Calculated properties

According to DFT-PBE, YP (yttrium monophosphide) in Fm-3m has a volume of 22.8 Å³ per atom. As measured, it has a volume of 22.69 Å³/atom (diffraction).

At the PBEsol+D3(BJ)-ATM level, zinc-blende HgSe in F-43m (-2.4% biaxial strain in the (111) plane) shows an energy relative to the unstrained cell of 8.368 meV/atom and a mean in-plane stress, positive in tension of -1.961 GPa.

At the HSE06@PBE level, Zn2SeTe in P2 shows a calculated smallest direct gap of 1.296 eV. Experiment gives ZnSe0.5Te0.5 (alloy, F-43m) a band gap of 2.3 eV.

At the DFT-PBEsol level, SiGe in P3m1 (uniaxial strain ∥ [0001]: +2%, transverse dimensions constant) shows a mean distance to the nearest neighbour of 2.410 Å, a shortest distance from Si to its first shell of neighbours of 2.384 Å and a longest distance from Si to its first shell of neighbours of 2.439 Å.

At the SevenNet-0 (machine-learned potential) level, Ba3ZrSn2O9 in P4/mmm shows a volume of 14.9 Å³ per atom.

According to DFT-PBEsol, SrGa2HfO6 in Imm2 (on the lattice of SrAl2HfO6) has a mean distance to the nearest neighbour of 1.958 Å and a mean distance from the Ga site to its 6 nearest neighbours of 1.934 Å.

According to HSEsol, Na4TiP2O9 in Cmme (-1% axial strain in the [001] direction) has a calculated band gap of 4.51 eV.

At the DFT-PBE level, ZrHf3Si4 in Pm (under biaxial strain of +2.4% in the (001) plane) shows a volume of 17.9 Å³ per atom.

At the PBE+D3(BJ) level, 2H-tungsten diselenide in P6_3/mmc (-1.5% axial strain in the [0001] direction) shows a lowest optical phonon at the zone centre (negative if imaginary) of 29.43 cm⁻¹, a mean electronic relative permittivity of 13.46 and a long-wavelength refractive index (mean over directions) of 3.668. As measured, unstrained WSe2 (P63/mmc) has a refractive index of 4.5.

At the DFT-HSE06 level, rocksalt sodium iodide shows a calculated band gap of 4.71 eV. Experimentally, it has a band gap of 5.8 eV.

At the PET-OMat-S (machine-learned potential) level, MnCo2Ni in P4mm shows a formation energy of 0.03 eV per atom.

According to GFN1-xTB (tight binding), SnBi4Te7 in P-3m1 (under biaxial strain of +2.4% in the (0001) plane) has a volume of 29.8 Å³ per atom.

At the GW (G0W0@PBE) level, YSc2InN4 in P4mm shows a calculated smallest direct gap of 1.141 eV.

At the PET-OMat-S (machine-learned potential) level, Mo (molybdenum) shows a shear modulus (Hill average) of 110.2 GPa, a Young's modulus (Hill average) of 287.7 GPa, an elastic constant C11 of 434.9 GPa, an elastic constant C12 of 152.1 GPa and an elastic constant C44 of 93.22 GPa. As measured, it has a shear modulus of 125.6 GPa, a Young's modulus of 330 GPa (annealed), a C11 of 460 GPa (bcc, single crystal, 298 K), a C12 of 176 GPa (single crystal, 293 K, ultrasonic) and a C44 of 110 GPa (bcc, single crystal, 298 K).

At the SevenNet-0 (machine-learned potential) level, carobbiite (potassium fluoride) shows a longitudinal speed of sound in a polycrystal of 4.214 km/s, a transverse speed of sound in a polycrystal of 2.338 km/s and an elastic Debye temperature of 286.1 K. In the lab, KF (Fm-3m) shows a longitudinal speed of sound of 4.63 km/s (rock salt, polycrystal), a transverse speed of sound of 2.55 km/s (rock salt, polycrystal) and a Debye temperature of 336 K (measured at about half the Debye temperature).

At the DFT-PBEsol level, Ba2SrTi3O9 in Cmmm shows an electron effective mass of 0.56 electron masses.

At the DFT-PBE level, YScAlN3 in Cmmm (remark: doubtful: the gap is so narrow that the bands may be inverted) shows a hole mass (harmonic mean over directions) of 0.366 m_e.

According to DFT-PBEsol, NiCu in P-6m2 has a volume of 10.8 Å³ per atom.

At the PET-OMat-S (machine-learned potential) level, LaHfN2 in P4/mmm shows a formation energy of -1.28 eV per atom.

According to RPBE, TiWO5 in Pmn2_1 has a volume of 14.0 Å³ per atom.

According to rVV10, Ge2V2Te5 in P-3m1 (P-3m1-type order, 43% pairs of dissimilar atoms) has a magnetic moment of 0.48 μB per atom.

At the mBJ level, double perovskite Cs2KInF6 (under +1.5% shear between [110] and [001]) shows a calculated smallest direct gap of 8.317 eV.

At the PET-OMat-S (machine-learned potential) level, hexagonal diamond silicon shows a transverse speed of sound in a polycrystal of 5.267 km/s and an elastic Debye temperature of 634.7 K. In the lab, Si (3-layer polytype, Fd-3m) shows a Debye temperature of 625 K (calorimetric, fitted where Cm = half of 3R). In the lab, Si (Fd-3m) shows a transverse speed of sound of 5420 m/s, or 5.42 km/s (average value).

At the DFT-PBEsol level, HfNb3N4 in R-3m shows a density of states within about 0.2 eV of the Fermi level of 0.395 states/eV per atom.

According to DFT-PBE, AlYO3 in P3m1 has an electron effective mass of 0.38 electron masses.

According to DFT-r2SCAN, MoWO6 in P4/mmm (under biaxial strain of +0.5% in the (001) plane) has a volume of 13.8 Å³ per atom.

According to optB88-vdW, Hf3S5Se in P3m1 has a hole mass (harmonic mean over directions) of 0.321 m_e.

According to PBE+U, SrVGeO5 in C2/c has a lattice constant a of 6.877 Å, a lattice constant b of 9.183 Å, a lattice constant c of 7.200 Å and a β of the conventional cell of 113.4 °.

According to CHGNet 0.3.0 (machine-learned potential), In2AlN3 in Immm (using the Sc2AlN3 cell parameters) has a shear modulus (Hill average) of 68.13 GPa, a Young's modulus (Hill average) of 192.1 GPa, a Poisson's ratio (Hill average) of 0.410, a longitudinal speed of sound in a polycrystal of 7.525 km/s, a transverse speed of sound in a polycrystal of 2.942 km/s and an elastic Debye temperature of 453.4 K.

At the DFT-PBEsol level, AlN (aluminum nitride) (uniaxial strain ∥ [0001]: +1%, transverse dimensions constant) shows a static dielectric constant of 8.7. As measured, unstrained AlN (wurtzite, P63mc) has a static permittivity of 9.14 (quoted from earlier experiment).

At the LDA (VWN) level, Heusler Ni2MnIn shows a density of states within about 0.2 eV of the Fermi level of 0.702 states/eV per atom, a mean Fermi velocity of 4.550 10⁵ m/s, a spin polarisation near the Fermi level of -32.97 % and a largest spin moment on one atom of 3.443 μB. As measured, Ni2MnIn (Fm-3m) has an ordered moment of 3.7 μB (for Mn, 15 K, XMCD).

According to MACE-MPA-0 (machine-learned potential), Sc2MoN2O2 in P-6m2 (remark: without LO-TO splitting) has a highest zone-center phonon of 500 cm⁻¹.